First-principles data

Calculations on ordered Al0.5Ga0.5N (#156) with DFT-PBEsol yield a cell length a of 3.146 Å, a lattice parameter c of 5.096 Å, a D_calc of 4.741 g/cm^3, an average nearest-neighbour interatomic distance of 1.909 Å and a minimum interatomic distance of 1.898 Å. Calculations on a Fe substitutional on Co in IrCoCu2Al4 (#35) (1 in every 4 substituted) with DFT-r2SCAN yield an energy of substitution of 0.66 eV. Calculations on ordered Ge0.5Si0.5O2 (#7) with PET-MAD-S 1.6 (machine-learned potential) yield a V/N of 15.1 Å³/atom. With DFT-PBEsol, we obtain for a neutral Ni-on-Cu antisite in W2NiCuAl4 (P4/mmm) (32-atom cell) a D(E) averaged from about 0.4 eV below to about 0.4 eV above EF of 0.756 states/eV per atom. Calculations on NbWTe4 (#31) with DFT-PBEsol yield a D(E) averaged from about 0.4 eV below to about 0.4 eV above EF of 0.377 states/eV per atom. With r²SCAN+rVV10, we obtain for a Cu substitutional on Ni in NiMn (#123) (1 in every 18 substituted) (remark: doubtful: it includes the strain energy of another functional's geometry) an energy of substitution of 0.11 eV. With DFT-PBE, we obtain for PbSiGe2 (#160) a D(E) averaged from about 0.2 eV below to about 0.2 eV above EF of 0.160 states/eV per atom and an average band velocity magnitude at EF of 6.133 10⁵ m/s. Calculations on the (010) surface of VW2Ge2Si4 (#69) (d_slab = 4.0 Å) with DFT-PBE yield a work function φ of 4.47 eV. Calculations on the (11-20) surface of BaSi2 (#191) (d_slab = 8.2 Å) with DFT-PBE yield a D(E) averaged from about 0.2 eV below to about 0.2 eV above EF of 0.295 states/eV per atom. Calculations on the (100) surface of ordered Sn0.5Ge0.5O2 (#65) (d_slab = 9.7 Å) with PBE+D3 yield a calculated band gap Eg of 0.67 eV. Calculations on Nb2Mo2Se3S3 (Pm) with rVV10 (remark: doubtful: it includes the strain energy of another functional's geometry) yield a mixing enthalpy with respect to P21/m NbMoSe3 and P21/m NbMoS3 of 13.27 meV per atom. When bulk Sb2Se3 (orthorhombic, Pnma) is measured, the band gap is 1.2 eV. Calculations on a sheet of Sb2Se3 (Pnma) (1 layer) with HSE03 yield a calculated band gap Eg of 1.17 eV. With r²SCAN+D3(BJ), we obtain for NbWS4 (#8) a formation energy per atom of -1.12 eV per atom. Experimentally, Te (P3121) has a volume of 34.00 Å³/atom (diffraction). Calculations on trigonal Te (#152) with DFT-r2SCAN yield a V/N of 35.7 Å³/atom. With DFT-PBEsol, we obtain for the (110) surface of CoCu3 (#123) (d_slab = 3.5 Å) a work function φ of 4.78 eV. Calculations on the (110) surface of YPtSb (F-43m) (13.8 Å film) with DFT-HSE06 yield an ionization energy of 3.76 eV. Calculations on a neutral N vacancy (site 3 of 5) in In3GaAlN5 (R3m) (30-atom cell, from the pure elements) with SevenNet-l3i5+D3(BJ) (machine-learned potential) yield an energy of formation of 4.45 eV. Calculations on a sheet of HfMoS4 (#6) (thickness of 2 layers) with PBE+D3(BJ) yield a work function φ of 6.15 eV. With SCAN, we obtain for ordered Zn0.5Cd0.5SnO3 (#8) (remark: doubtful) an orientationally averaged effective hole mass (harmonic average) of 1.973 m_e. With DFT-PBEsol, we obtain for a (001) film of TiSi2 (~11 Å thick, outermost Ti replaced by Ni) a work function φ of 4.43 eV. Calculations on ordered NiGe0.5Si0.5 (#31) with SevenNet-0 (machine-learned potential) yield a K0 of 148 GPa. With DFT-PBE, we obtain for a neutral C-on-Ge antisite in Sn2CGe (P-4m2) (32-atom cell) a D(E) averaged from about 0.4 eV below to about 0.4 eV above EF of 0.195 states/eV per atom. With rev-vdW-DF2, we obtain for the (100) surface of ZrPtSi2 (#31) (d_slab = 4.1 Å) (remark: doubtful: it includes the strain energy of another functional's geometry) a surface energy of 1.47 J/m2. With PET-OMat-S (machine-learned potential), we obtain for a neutral vacant C site (next to 2 Hf and 4 Ta) in HfTa4C5 (#12) (30-site supercell, all Δμ = 0 relative to the elemental phases) an energy of formation of 0.59 eV.